Relaxed structures from a DFT study of interstitial Au in LiTaO3 (R3c)

They can include metastable forms and reference structures, such as a clean host or a free molecule. Learned potentials proposed many of the starting structures, and made any amorphous part.

A periodic cell (AuLi16O48Ta16, charge +5), relaxed in HSE06 with forces of up to 0.22 eV/Å left:
81
Lattice="5.1374 -8.8982 0 -5.1374 -8.8982 0 -5.1374 -2.9661 -9.201" pbc="T T T"
Li -2.552 -7.401 -9.162
Ta -5.119 -14.924 -8.755
Ta -7.698 -10.386 -8.613
Ta -4.999 -5.848 -8.562
Ta -2.588 -10.318 -8.543
O -4.199 -19.433 -7.554
O -4.076 -16.07 -7.55
O -7.003 -8.854 -7.572
O -6.624 -15.035 -7.525
O -1.647 -14.88 -7.516
O -4.342 -13.35 -7.497
O -1.615 -11.798 -7.506
O -6.72 -11.719 -7.533
O -4.186 -10.64 -7.54
O -1.912 -8.864 -7.52
O -4.059 -7.163 -7.536
O -4.482 -4.336 -7.542
Li -5.146 -17.716 -6.963
Li -5.005 -8.846 -6.946
Li -2.562 -4.535 -6.948
Au -2.539 -13.334 -6.608
Ta -2.482 -16.475 -6.295
Ta -5.279 -11.799 -6.267
Li -5.147 -14.865 -6.209
Ta 0.166 -11.715 -6.239
Ta -2.532 -7.396 -6.202
O -3.22 -14.691 -5.346
O -1.039 -13.195 -5.328
O -3.397 -12.102 -5.325
O -3.537 -8.696 -5.251
O -6.032 -7.622 -5.261
O -3.129 -5.843 -5.262
O -3.531 -17.579 -5.239
O -6.029 -13.231 -5.237
O -5.742 -10.34 -5.227
O -0.587 -10.297 -5.241
O -0.845 -7.515 -5.245
O -3.463 -3.148 -5.217
Li -2.504 -10.312 -4.702
Li -5.059 -5.955 -4.716
Li 2.596 -10.354 -4.484
Li -0.046 -5.871 -4.134
Ta -5.083 -8.889 -3.914
Ta 0.039 -8.83 -3.893
Ta -2.545 -4.449 -3.883
Ta -2.537 -13.334 -3.699
O -1.573 -18 -2.954
O 0.95 -13.58 -2.964
O -4.054 -10.209 -2.975
O 1.067 -10.126 -2.963
O -1.918 -2.892 -2.979
O -1.564 -14.703 -2.921
O -4.186 -13.516 -2.864
O -1.836 -11.821 -2.901
O -1.6 -9.084 -2.941
O -4.45 -7.364 -2.94
O 0.642 -7.295 -2.918
O -1.521 -5.71 -2.864
Li 0.141 -11.816 -2.506
Li -2.513 -7.386 -2.457
Li -5.152 -11.789 -2.352
Li 2.561 -7.467 -2.34
Ta 0.057 -14.914 -1.638
Ta -2.517 -10.315 -1.643
Ta 2.635 -10.34 -1.628
Ta -0.015 -5.905 -1.499
O -0.64 -13.335 -0.683
O 1.592 -11.689 -0.719
O 2.004 -8.819 -0.662
O -0.872 -1.698 -0.673
O -0.954 -16.136 -0.594
O -3.513 -11.65 -0.632
O -0.893 -10.543 -0.623
O -3.191 -8.83 -0.64
O -0.963 -7.27 -0.592
O -3.458 -6.125 -0.629
O 1.658 -6.111 -0.576
O -0.616 -4.395 -0.54
Li -5.149 -8.918 -0.077
Li 0.11 -8.901 -0.095
Li -2.537 -4.382 -0.102

A periodic cell (AuLi16O48Ta16, charge +4, net moment 1 μB), relaxed in HSE06 with forces of up to 0.16 eV/Å left:
81
Lattice="5.1374 -8.8982 0 -5.1374 -8.8982 0 -5.1374 -2.9661 -9.201" pbc="T T T"
Li -7.69 -16.3 -9.177
Ta -5.128 -14.916 -8.749
Ta -7.681 -10.364 -8.589
Ta -2.556 -10.323 -8.534
Ta -5.018 -5.853 -8.55
O -1.471 -11.624 -7.577
O -7.024 -8.833 -7.562
O -4.158 -19.424 -7.53
O -4.1 -16.069 -7.53
O -6.639 -15.027 -7.527
O -1.651 -14.928 -7.541
O -4.389 -13.357 -7.525
O -6.7 -11.712 -7.544
O -4.169 -10.63 -7.54
O -1.913 -8.821 -7.543
O -4.075 -7.167 -7.529
O -4.471 -4.347 -7.542
Li -5.148 -17.732 -6.958
Li -7.693 -13.414 -6.94
Li -5.039 -8.839 -6.948
Au -2.559 -13.349 -6.671
Ta -5.254 -11.798 -6.267
Ta -2.523 -16.445 -6.24
Li -5.137 -14.86 -6.199
Ta 0.149 -11.724 -6.242
Ta -2.535 -7.401 -6.205
O -1.044 -13.198 -5.361
O -3.416 -12.116 -5.347
O -3.537 -8.704 -5.253
O -6.037 -7.623 -5.257
O -3.129 -5.847 -5.261
O -3.535 -17.635 -5.236
O -3.283 -14.832 -5.189
O -6.028 -13.228 -5.246
O -5.744 -10.338 -5.232
O -0.592 -10.31 -5.227
O -0.85 -7.533 -5.244
O -3.456 -3.156 -5.223
Li -2.51 -10.344 -4.687
Li -5.069 -5.934 -4.72
Li 2.596 -10.372 -4.5
Li -0.001 -5.898 -4.135
Ta -5.088 -8.884 -3.914
Ta 0.034 -8.844 -3.886
Ta -2.528 -4.449 -3.891
Ta -2.55 -13.353 -3.754
O -1.579 -17.996 -2.952
O 0.961 -13.564 -2.973
O -4.074 -10.206 -2.968
O -4.439 -7.361 -2.952
O -1.909 -2.891 -2.974
O -1.535 -14.68 -2.946
O -4.183 -13.518 -2.87
O -1.874 -11.818 -2.937
O 1.056 -10.143 -2.947
O -1.608 -9.089 -2.943
O 0.642 -7.32 -2.905
O -1.511 -5.716 -2.878
Li 0.098 -11.823 -2.515
Li -2.503 -7.388 -2.414
Li -2.556 -16.336 -2.33
Li -5.143 -11.808 -2.336
Ta 0.072 -14.894 -1.655
Ta -2.538 -10.319 -1.639
Ta 2.63 -10.343 -1.622
Ta 0.006 -5.903 -1.5
O -0.635 -13.326 -0.695
O 1.604 -11.69 -0.697
O 2.004 -8.824 -0.651
O -0.879 -1.687 -0.659
O -0.963 -16.11 -0.648
O -3.523 -11.654 -0.635
O -0.898 -10.556 -0.644
O -3.182 -8.825 -0.641
O -0.953 -7.26 -0.591
O -3.45 -6.122 -0.635
O 1.674 -6.097 -0.604
O -0.612 -4.389 -0.558
Li 0.102 -8.904 -0.074
Li -0.024 -17.782 -0.042
Li -2.52 -4.384 -0.035

A periodic cell (AuLi16O48Ta16, charge +3, net moment 2 μB), relaxed in HSE06 with forces of up to 0.20 eV/Å left:
81
Lattice="5.1374 -8.8982 0 -5.1374 -8.8982 0 -5.1374 -2.9661 -9.201" pbc="T T T"
Li -7.687 -16.295 -9.192
Ta -5.132 -14.888 -8.747
Ta -7.692 -10.383 -8.553
Ta -2.554 -10.32 -8.538
Ta -5.019 -5.876 -8.547
O -1.578 -15.058 -7.578
O -4.54 -13.328 -7.566
O -1.478 -11.652 -7.58
O -7.039 -8.846 -7.553
O -4.175 -19.449 -7.535
O -4.108 -16.054 -7.537
O -6.661 -15.049 -7.537
O -6.703 -11.685 -7.52
O -4.161 -10.619 -7.53
O -1.898 -8.846 -7.527
O -4.055 -7.196 -7.549
O -4.466 -4.371 -7.526
Li -5.13 -17.753 -6.963
Li -5.056 -8.845 -6.951
Li -7.664 -13.393 -6.925
Au -2.545 -13.327 -6.77
Ta -2.519 -16.419 -6.251
Li -5.14 -14.837 -6.21
Ta -5.206 -11.795 -6.23
Ta 0.138 -11.775 -6.203
Ta -2.535 -7.398 -6.21
O -3.261 -14.775 -5.272
O -3.542 -8.702 -5.251
O -3.136 -5.852 -5.258
O -3.537 -17.616 -5.239
O -6.041 -13.23 -5.245
O -0.962 -13.148 -5.249
O -3.476 -12.053 -5.243
O -5.769 -10.317 -5.235
O -0.586 -10.306 -5.237
O -6.044 -7.608 -5.247
O -0.849 -7.524 -5.246
O -3.43 -3.144 -5.222
Li -2.516 -10.344 -4.678
Li -5.077 -5.918 -4.681
Li 2.595 -10.357 -4.524
Li 0.023 -5.901 -4.143
Ta -5.096 -8.877 -3.92
Ta 0.034 -8.854 -3.896
Ta -2.519 -4.446 -3.889
Ta -2.538 -13.332 -3.799
O -1.535 -14.67 -2.96
O 0.976 -13.56 -2.961
O -4.092 -10.197 -2.961
O 1.056 -10.151 -2.952
O -1.613 -9.084 -2.957
O -4.45 -7.356 -2.953
O -1.897 -2.898 -2.963
O -1.586 -17.99 -2.944
O -4.167 -13.549 -2.893
O -1.885 -11.807 -2.938
O 0.656 -7.33 -2.916
O -1.507 -5.729 -2.891
Li 0.078 -11.825 -2.523
Li -2.513 -7.388 -2.366
Li -2.544 -16.315 -2.348
Li -5.121 -11.842 -2.344
Ta 0.061 -14.876 -1.646
Ta -2.55 -10.328 -1.647
Ta 2.635 -10.341 -1.621
Ta 0.015 -5.922 -1.513
O -0.646 -13.319 -0.702
O -3.518 -11.663 -0.651
O 1.61 -11.688 -0.687
O -0.902 -10.557 -0.675
O -0.968 -16.116 -0.648
O -3.183 -8.827 -0.645
O 1.994 -8.839 -0.636
O -0.959 -7.258 -0.595
O -3.463 -6.124 -0.635
O 1.678 -6.107 -0.603
O -0.588 -4.39 -0.605
O -0.885 -1.683 -0.641
Li -0.013 -17.776 -0.018
Li 0.074 -8.916 -0.018
Li -2.502 -4.401 -0.03

A periodic cell (AuLi16O48Ta16, charge +2, net moment 1 μB), relaxed in HSE06 with forces of up to 0.14 eV/Å left:
81
Lattice="5.1374 -8.8982 0 -5.1374 -8.8982 0 -5.1374 -2.9661 -9.201" pbc="T T T"
Li -5.102 -3.024 -9.191
Li -5.162 -11.955 -8.728
Ta -5.149 -14.881 -8.512
Ta -7.7 -10.456 -8.496
Ta -2.598 -10.455 -8.487
Ta -5.146 -5.996 -8.523
O -4.204 -19.576 -7.558
O -6.807 -15.113 -7.587
O -7.07 -8.907 -7.555
O -4.164 -7.325 -7.554
O -4.517 -4.465 -7.556
O -4.121 -16.165 -7.536
O -1.625 -15.093 -7.533
O -4.544 -13.366 -7.48
O -1.592 -11.766 -7.531
O -6.7 -11.735 -7.485
O -4.22 -10.678 -7.482
O -1.955 -8.928 -7.541
Li -5.121 -17.852 -7.144
Li -7.711 -13.407 -6.981
Li -2.598 -13.419 -6.911
Li -5.168 -8.983 -6.884
Ta -2.639 -7.475 -6.279
Ta -2.54 -16.372 -6.238
Ta -0.018 -11.957 -6.239
Ta -5.118 -11.918 -6.123
O -3.579 -17.676 -5.272
O -0.649 -10.378 -5.282
O -0.948 -7.58 -5.298
O -3.209 -5.938 -5.295
O -3.181 -14.852 -5.229
O -6.128 -13.269 -5.185
O -1.014 -13.237 -5.233
O -3.503 -12.141 -5.184
O -5.792 -10.416 -5.19
O -3.576 -8.769 -5.231
O -6.072 -7.71 -5.225
O -3.521 -3.251 -5.247
Li -5.091 -14.86 -4.599
Li -2.586 -10.463 -4.578
Li -5.128 -6.013 -4.606
Li -2.57 -1.517 -4.622
Ta -0.088 -8.843 -4.145
Ta -2.517 -4.576 -3.976
Ta -2.577 -13.477 -3.903
Ta -5.129 -8.965 -3.884
O 0.873 -13.872 -3.044
O -1.636 -18.091 -2.912
O -1.602 -14.744 -2.884
O -4.215 -13.627 -2.932
O -1.91 -11.892 -2.942
Au 0.299 -11.927 -2.862
O -4.098 -10.286 -2.94
O 0.963 -10.007 -2.874
O -1.587 -9.17 -2.935
O -4.52 -7.498 -2.872
O 0.559 -7.416 -2.949
O -1.597 -5.817 -2.906
O -2.1 -2.992 -2.925
Li 2.52 -7.489 -2.362
Li -2.601 -7.48 -2.296
Li 0.001 -3.031 -2.329
Ta -2.572 -10.437 -1.591
Ta 2.61 -10.405 -1.557
Li -0.023 -8.903 -1.59
Ta 0.001 -5.977 -1.59
Ta -0.039 -14.963 -1.54
O -0.653 -4.442 -0.657
O -1.038 -16.27 -0.608
O -0.613 -13.421 -0.574
O -3.563 -11.75 -0.635
O 1.597 -11.713 -0.584
O -0.917 -10.537 -0.588
O -3.187 -8.913 -0.64
O 1.819 -8.914 -0.614
O -0.953 -7.369 -0.635
O -3.508 -6.227 -0.622
O 1.62 -6.211 -0.62
O -0.91 -1.721 -0.633
Li -2.55 -13.411 -0.047
Li -2.596 -4.517 -0.022

A periodic cell (AuLi16O48Ta16, charge +1), relaxed in HSE06:
81
Lattice="5.1374 -8.8982 0 -5.1374 -8.8982 0 -5.1374 -2.9661 -9.201" pbc="T T T"
Li -5.163 -11.94 -8.728
Ta -5.143 -14.88 -8.511
Ta -7.7 -10.455 -8.503
Ta -2.598 -10.461 -8.499
Ta -5.142 -5.992 -8.526
O -4.198 -19.577 -7.55
O -6.792 -15.11 -7.565
O -1.574 -11.761 -7.551
O -7.063 -8.908 -7.56
O -4.128 -16.177 -7.541
O -1.634 -15.094 -7.54
O -4.543 -13.361 -7.49
O -6.702 -11.736 -7.49
O -4.218 -10.676 -7.496
O -1.968 -8.926 -7.549
O -4.159 -7.311 -7.539
O -4.514 -4.467 -7.548
Li -5.139 -17.86 -7.124
Li -2.596 -13.395 -6.934
Li -5.15 -8.975 -6.87
Li -2.57 -4.517 -6.925
Ta -2.539 -16.365 -6.248
Ta -0.001 -11.959 -6.233
Ta -2.62 -7.469 -6.248
Ta -5.138 -11.924 -6.122
O -3.571 -17.693 -5.303
O -1.026 -13.262 -5.268
O -0.668 -10.38 -5.315
O -0.936 -7.622 -5.276
O -3.193 -5.934 -5.277
O -3.496 -3.25 -5.266
O -3.22 -14.871 -5.234
O -6.127 -13.262 -5.194
O -3.5 -12.156 -5.228
O -5.784 -10.401 -5.193
O -3.57 -8.769 -5.226
O -6.074 -7.689 -5.237
Li -2.618 -10.461 -4.585
Li -5.098 -6.025 -4.595
Li 0.007 -5.977 -4.58
Li -2.569 -1.52 -4.598
Ta -0.032 -8.903 -4.125
Ta -2.583 -13.487 -3.928
Ta -5.146 -8.944 -3.868
Ta -2.537 -4.527 -3.921
O 0.996 -13.846 -2.965
O -4.226 -13.678 -2.954
O -2.177 -11.869 -2.957
O -1.617 -18.047 -2.889
O -1.573 -14.73 -2.907
Au 0.001 -11.923 -2.925
O -4.138 -10.229 -2.897
O 1.09 -10.039 -2.948
O -1.557 -9.194 -2.917
O -4.511 -7.455 -2.896
O 0.57 -7.458 -2.936
O -1.567 -5.825 -2.924
O -1.969 -2.977 -2.926
Li -5.104 -11.929 -2.338
Li -2.585 -7.469 -2.333
Li 2.537 -7.489 -2.331
Ta 2.587 -10.456 -1.584
Ta -2.573 -10.422 -1.579
Li 0.019 -8.936 -1.59
Ta -0.002 -5.988 -1.608
Ta -0.022 -14.925 -1.549
O -1.026 -16.241 -0.618
O -0.634 -13.409 -0.565
O -3.557 -11.743 -0.609
O 1.608 -11.72 -0.557
O -0.924 -10.522 -0.569
O -3.217 -8.897 -0.641
O 1.831 -8.926 -0.625
O -0.957 -7.385 -0.641
O -3.505 -6.215 -0.606
O 1.627 -6.218 -0.637
O -0.638 -4.46 -0.647
O -0.92 -1.735 -0.629
Li -2.584 -4.513 -0.011
Li 2.576 -4.524 -0.011
Li 0.006 -0.054 -0.004

A periodic cell (AuLi16O48Ta16, net moment 1 μB), relaxed in HSE06 with forces of up to 0.14 eV/Å left:
81
Lattice="5.1374 -8.8982 0 -5.1374 -8.8982 0 -5.1374 -2.9661 -9.201" pbc="T T T"
Li -7.702 -7.485 -9.198
Li -5.121 -3.035 -9.192
Li -5.16 -11.943 -8.734
Ta -5.132 -6.016 -8.56
Ta -5.144 -14.882 -8.51
Ta -7.689 -10.469 -8.534
Ta -2.596 -10.455 -8.502
O -4.202 -19.574 -7.558
O -6.792 -15.113 -7.564
O -1.581 -11.767 -7.557
O -4.135 -16.181 -7.543
O -1.64 -15.091 -7.543
O -4.538 -13.361 -7.49
O -6.699 -11.749 -7.492
O -4.218 -10.674 -7.498
O -7.084 -8.922 -7.539
O -1.956 -8.931 -7.545
O -4.148 -7.331 -7.543
O -4.534 -4.491 -7.521
Li -5.128 -17.873 -7.103
Li -2.583 -13.406 -6.927
Li -5.158 -8.978 -6.884
Li -2.586 -4.522 -6.939
Ta -2.518 -16.364 -6.27
Ta 0.024 -11.953 -6.27
Ta -2.625 -7.474 -6.249
Ta -5.145 -11.924 -6.124
O -3.561 -17.656 -5.262
O -0.662 -10.367 -5.318
O -0.941 -7.615 -5.274
O -3.194 -5.937 -5.28
O -3.485 -3.248 -5.261
O -3.222 -14.868 -5.24
O -6.131 -13.264 -5.195
O -1.031 -13.233 -5.236
O -3.509 -12.15 -5.231
O -5.787 -10.395 -5.2
O -3.561 -8.78 -5.223
O -6.051 -7.684 -5.244
Li -2.606 -10.475 -4.578
Li -5.107 -6.005 -4.61
Li 0.014 -5.983 -4.578
Li -2.577 -1.505 -4.601
Ta -0.033 -8.921 -4.152
Ta -2.571 -13.503 -3.956
Ta -5.147 -8.942 -3.871
Ta -2.542 -4.524 -3.922
O 0.987 -13.845 -2.974
O -4.24 -13.669 -2.955
O -1.619 -18.041 -2.896
O -1.568 -14.744 -2.905
O -2.21 -11.879 -2.941
Au -0.019 -11.904 -2.91
O -4.151 -10.229 -2.901
O 1.099 -10.033 -2.945
O -1.573 -9.187 -2.905
O -4.501 -7.455 -2.897
O 0.549 -7.458 -2.905
O -1.578 -5.825 -2.926
O -1.971 -2.975 -2.925
Li 2.515 -7.498 -2.352
Li -5.089 -11.938 -2.316
Li -2.57 -7.486 -2.334
Ta -0.023 -14.929 -1.553
Ta 2.586 -10.456 -1.585
Ta -2.553 -10.423 -1.608
Li 0.004 -8.911 -1.606
Ta 0.025 -5.987 -1.642
O -1.017 -16.245 -0.612
O -0.634 -13.41 -0.567
O -3.559 -11.734 -0.593
O 1.618 -11.723 -0.55
O -0.913 -10.524 -0.562
O -3.224 -8.905 -0.635
O 1.831 -8.922 -0.631
O -0.956 -7.375 -0.616
O -3.503 -6.211 -0.616
O 1.642 -6.212 -0.634
O -0.65 -4.462 -0.64
O -0.921 -1.728 -0.635
Li 2.571 -4.511 -0.019

A periodic cell (AuLi16O48Ta16, charge +3), relaxed in HSE06 with forces of up to 0.23 eV/Å left:
81
Lattice="5.1374 -8.8982 0 -5.1374 -8.8982 0 -5.1374 -2.9661 -9.201" pbc="T T T"
Li -5.069 -11.823 -9.199
Li -7.717 -7.465 -9.196
Ta -5.084 -14.862 -8.719
Ta -5.059 -6.045 -8.718
Ta -2.609 -10.228 -8.56
Ta -7.674 -10.448 -8.468
O -1.746 -15.25 -7.703
O -4.226 -10.56 -7.58
O -1.904 -8.742 -7.581
O -4.203 -19.607 -7.524
O -4.16 -16.089 -7.494
O -6.601 -14.956 -7.502
O -4.185 -13.348 -7.51
Au -2.114 -13.341 -7.493
O -6.616 -11.744 -7.532
O -7.103 -8.919 -7.476
O -4.077 -7.131 -7.538
O -5.223 -4.396 -7.546
O -1.741 -11.421 -7.269
Li -5.103 -17.793 -7.087
Li -5.136 -8.85 -6.899
Li -7.45 -13.336 -6.771
Ta -2.575 -16.376 -6.168
Li -5.007 -14.808 -6.188
Ta -5.035 -11.81 -6.19
Ta -2.503 -7.365 -6.204
Ta 0.028 -11.769 -6.069
O -6.017 -13.226 -5.278
O -3.513 -8.66 -5.254
O -6.037 -7.601 -5.263
O -3.154 -5.813 -5.295
O -3.436 -3.181 -5.285
O -3.563 -17.672 -5.222
O -3.232 -14.839 -5.168
O -5.694 -10.32 -5.24
O -0.643 -10.272 -5.169
O -0.85 -7.498 -5.214
O -3.492 -12.042 -5.126
O -0.909 -13.088 -5.039
Li -7.627 -10.395 -4.627
Li -2.569 -10.351 -4.649
Li -5.088 -5.899 -4.639
Li 0.046 -5.869 -4.16
Ta -2.543 -13.354 -3.868
Ta -5.088 -8.864 -3.933
Ta 0.04 -8.849 -3.896
Ta -2.526 -4.453 -3.907
O -1.915 -2.873 -3.05
O -1.593 -17.972 -2.984
O -1.531 -14.657 -2.893
O -4.19 -13.558 -2.883
O 1.018 -13.571 -2.922
O -1.938 -11.824 -2.856
O 1.024 -10.167 -2.94
O -4.069 -10.149 -2.949
O -1.598 -9.055 -2.91
O -4.45 -7.346 -2.942
O 0.682 -7.344 -2.884
O -1.511 -5.752 -2.925
Li -5.121 -11.796 -2.564
Li 0.04 -11.882 -2.498
Li -2.506 -16.303 -2.37
Li -2.543 -7.384 -2.272
Ta -2.491 -10.322 -1.656
Ta 2.62 -10.337 -1.682
Ta 0.059 -14.885 -1.628
Ta 0.003 -5.97 -1.581
O -0.854 -1.745 -0.806
O -0.582 -13.285 -0.671
O 1.638 -11.681 -0.698
O -0.97 -16.116 -0.588
O -3.499 -11.643 -0.561
O -0.865 -10.527 -0.628
O -3.182 -8.868 -0.612
O 2.047 -8.812 -0.641
O -0.983 -7.252 -0.603
O -3.487 -6.186 -0.592
O 1.645 -6.031 -0.601
O -0.678 -4.437 -0.626
Li -5.085 -8.891 -0.124
Li -2.477 -13.299 -0.031

A periodic cell (AuLi16O48Ta16, charge +5), relaxed in DD-RSH-CAM with forces of up to 0.21 eV/Å left:
81
Lattice="5.1374 -8.8982 0 -5.1374 -8.8982 0 -5.1374 -2.9661 -9.201" pbc="T T T"
Li -2.555 -7.405 -9.171
Ta -5.113 -14.923 -8.754
Ta -7.697 -10.386 -8.611
Ta -5.003 -5.843 -8.565
Ta -2.591 -10.324 -8.544
O -7.024 -8.85 -7.568
O -4.19 -19.448 -7.547
O -4.073 -16.055 -7.543
O -6.607 -15.042 -7.515
O -1.64 -14.877 -7.501
O -4.34 -13.355 -7.477
O -1.622 -11.794 -7.492
O -6.71 -11.702 -7.526
O -4.179 -10.651 -7.543
O -1.932 -8.868 -7.519
O -4.053 -7.143 -7.537
O -4.496 -4.336 -7.545
Li -5.153 -17.717 -6.977
Li -5.002 -8.844 -6.956
Li -2.562 -4.536 -6.96
Au -2.538 -13.332 -6.595
Ta -2.486 -16.475 -6.3
Ta -5.277 -11.8 -6.275
Li -5.147 -14.871 -6.207
Ta 0.168 -11.718 -6.247
Ta -2.532 -7.393 -6.208
O -3.204 -14.686 -5.345
O -1.047 -13.185 -5.323
O -3.399 -12.114 -5.322
O -6.043 -7.637 -5.261
O -3.115 -5.847 -5.258
O -3.536 -17.557 -5.234
O -6.034 -13.217 -5.239
O -5.713 -10.349 -5.22
O -0.57 -10.301 -5.243
O -3.542 -8.675 -5.247
O -0.855 -7.53 -5.246
O -3.481 -3.167 -5.213
Li -2.497 -10.3 -4.714
Li -5.056 -5.965 -4.729
Li 2.597 -10.358 -4.489
Li -0.059 -5.87 -4.13
Ta -5.084 -8.892 -3.917
Ta 0.042 -8.831 -3.895
Ta -2.548 -4.449 -3.884
Ta -2.537 -13.334 -3.688
O -1.565 -18.016 -2.954
O 0.961 -13.595 -2.956
O -4.044 -10.188 -2.966
O 1.073 -10.115 -2.964
O -1.936 -2.894 -2.979
O -1.561 -14.685 -2.911
O -4.177 -13.528 -2.866
O -1.853 -11.827 -2.893
O -1.587 -9.098 -2.938
O -4.47 -7.367 -2.935
O 0.621 -7.295 -2.918
O -1.515 -5.697 -2.865
Li 0.145 -11.818 -2.517
Li -2.513 -7.388 -2.479
Li -5.155 -11.784 -2.364
Li 2.557 -7.471 -2.351
Ta 0.054 -14.918 -1.633
Ta -2.512 -10.315 -1.638
Ta 2.634 -10.34 -1.633
Ta -0.016 -5.9 -1.499
O -0.615 -13.336 -0.669
O 1.589 -11.673 -0.712
O 2.015 -8.823 -0.664
O -0.884 -1.708 -0.672
O -0.96 -16.127 -0.589
O -3.523 -11.63 -0.627
O -0.897 -10.555 -0.614
O -3.167 -8.831 -0.635
O -0.973 -7.247 -0.588
O -3.47 -6.143 -0.623
O 1.645 -6.13 -0.573
O -0.602 -4.394 -0.538
Li -5.146 -8.92 -0.099
Li 0.107 -8.895 -0.122
Li -2.534 -4.385 -0.125

A periodic cell (AuLi16O48Ta16, charge +4, net moment 1 μB), relaxed in DD-RSH-CAM:
81
Lattice="5.1374 -8.8982 0 -5.1374 -8.8982 0 -5.1374 -2.9661 -9.201" pbc="T T T"
Li -7.695 -16.309 -9.185
Ta -5.124 -14.913 -8.745
Ta -7.681 -10.371 -8.594
Ta -2.55 -10.329 -8.531
Ta -5.024 -5.849 -8.55
O -1.456 -11.593 -7.572
O -7.034 -8.836 -7.564
O -4.139 -19.436 -7.517
O -4.095 -16.06 -7.523
O -6.624 -15.034 -7.515
O -1.649 -14.932 -7.526
O -4.39 -13.374 -7.503
O -6.685 -11.697 -7.541
O -4.157 -10.649 -7.543
O -1.935 -8.817 -7.544
O -4.072 -7.147 -7.528
O -4.489 -4.347 -7.543
Li -5.157 -17.73 -6.972
Li -5.028 -8.841 -6.958
Li -7.697 -13.416 -6.95
Au -2.568 -13.362 -6.651
Ta -2.517 -16.462 -6.259
Ta -5.249 -11.803 -6.273
Ta 0.146 -11.724 -6.251
Li -5.145 -14.871 -6.197
Ta -2.536 -7.397 -6.21
O -1.057 -13.19 -5.357
O -3.421 -12.137 -5.34
O -6.048 -7.64 -5.259
O -3.116 -5.85 -5.257
O -3.538 -17.613 -5.232
O -3.28 -14.839 -5.177
O -6.038 -13.215 -5.249
O -5.714 -10.348 -5.227
O -0.576 -10.311 -5.226
O -3.542 -8.685 -5.249
O -0.86 -7.546 -5.245
O -3.476 -3.176 -5.219
Li -2.503 -10.334 -4.697
Li -5.068 -5.942 -4.736
Li 2.594 -10.378 -4.505
Li -0.012 -5.892 -4.129
Ta -5.089 -8.889 -3.918
Ta 0.036 -8.844 -3.888
Ta -2.533 -4.446 -3.894
Ta -2.545 -13.342 -3.743
O -1.569 -18.01 -2.951
O 0.971 -13.579 -2.966
O -4.062 -10.186 -2.96
O -1.928 -2.89 -2.976
O -1.534 -14.659 -2.939
O -4.172 -13.526 -2.87
O -1.883 -11.819 -2.926
O 1.061 -10.128 -2.947
O -1.595 -9.1 -2.937
O -4.459 -7.364 -2.95
O 0.623 -7.314 -2.911
O -1.504 -5.698 -2.881
Li 0.109 -11.823 -2.525
Li -2.502 -7.386 -2.44
Li -2.56 -16.338 -2.335
Li -5.149 -11.801 -2.347
Ta 0.069 -14.897 -1.654
Ta -2.533 -10.321 -1.634
Ta 2.629 -10.341 -1.627
Ta 0.008 -5.896 -1.5
O -0.61 -13.326 -0.682
O 1.598 -11.673 -0.691
O 2.018 -8.825 -0.653
O -0.892 -1.698 -0.658
O -0.97 -16.097 -0.648
O -3.533 -11.635 -0.628
O -0.904 -10.565 -0.631
O -3.163 -8.828 -0.637
O -0.962 -7.239 -0.592
O -3.462 -6.142 -0.631
O 1.659 -6.113 -0.602
O -0.599 -4.387 -0.554
Li -0.032 -17.782 -0.054
Li 0.104 -8.895 -0.099
Li -2.517 -4.383 -0.06

A periodic cell (AuLi16O48Ta16, charge +3, net moment 2 μB), relaxed in DD-RSH-CAM with forces of up to 0.21 eV/Å left:
81
Lattice="5.1374 -8.8982 0 -5.1374 -8.8982 0 -5.1374 -2.9661 -9.201" pbc="T T T"
Ta -5.128 -14.884 -8.738
Ta -7.694 -10.384 -8.554
Ta -2.551 -10.326 -8.533
Ta -5.025 -5.874 -8.542
O -1.565 -15.075 -7.574
O -4.557 -13.332 -7.555
O -1.472 -11.633 -7.576
O -7.057 -8.846 -7.551
O -4.166 -19.464 -7.532
O -4.101 -16.042 -7.53
O -6.65 -15.061 -7.526
O -6.693 -11.667 -7.518
O -4.156 -10.634 -7.533
O -1.917 -8.846 -7.525
O -4.045 -7.18 -7.548
O -4.482 -4.368 -7.528
Li -5.134 -17.753 -6.972
Li -5.052 -8.844 -6.96
Li -7.667 -13.393 -6.937
Au -2.544 -13.327 -6.77
Ta -2.518 -16.418 -6.252
Li -5.142 -14.84 -6.212
Ta -5.206 -11.801 -6.232
Ta 0.135 -11.774 -6.206
Ta -2.533 -7.395 -6.207
O -3.245 -14.774 -5.276
O -3.122 -5.852 -5.255
O -3.543 -17.597 -5.235
O -6.05 -13.217 -5.246
O -0.97 -13.135 -5.249
O -3.482 -12.063 -5.246
O -5.744 -10.322 -5.229
O -0.569 -10.305 -5.235
O -3.549 -8.684 -5.247
O -6.052 -7.625 -5.245
O -0.858 -7.539 -5.246
O -3.445 -3.162 -5.218
Li -2.515 -10.34 -4.688
Li -5.078 -5.919 -4.69
Li 2.596 -10.36 -4.533
Li 0.019 -5.9 -4.144
Ta -5.095 -8.878 -3.919
Ta 0.035 -8.853 -3.897
Ta -2.52 -4.448 -3.89
Ta -2.539 -13.331 -3.805
O -1.53 -14.651 -2.951
O 0.985 -13.575 -2.957
O -4.081 -10.18 -2.956
O 1.063 -10.138 -2.952
O -1.6 -9.099 -2.953
O -1.915 -2.9 -2.962
O -1.577 -18.006 -2.942
O -4.159 -13.562 -2.893
O -1.9 -11.811 -2.931
O -4.47 -7.358 -2.948
O 0.638 -7.328 -2.917
O -1.499 -5.714 -2.891
Li 0.081 -11.825 -2.532
Li -2.545 -16.317 -2.358
Li -5.124 -11.84 -2.354
Li -2.513 -7.389 -2.385
Ta 0.063 -14.879 -1.644
Ta -2.548 -10.326 -1.644
Ta 2.634 -10.341 -1.621
Ta 0.013 -5.922 -1.516
O -0.622 -13.319 -0.691
O 1.601 -11.673 -0.683
O -0.912 -10.572 -0.665
O -0.975 -16.101 -0.644
O -3.528 -11.645 -0.647
O -3.162 -8.827 -0.642
O 2.008 -8.838 -0.639
O -0.971 -7.238 -0.592
O -3.471 -6.141 -0.632
O 1.666 -6.125 -0.599
O -0.57 -4.391 -0.601
O -0.893 -1.697 -0.643
Li -0.016 -17.777 -0.029
Li -2.55 -13.332 -0.001
Li 0.074 -8.915 -0.033
Li -2.498 -4.399 -0.043
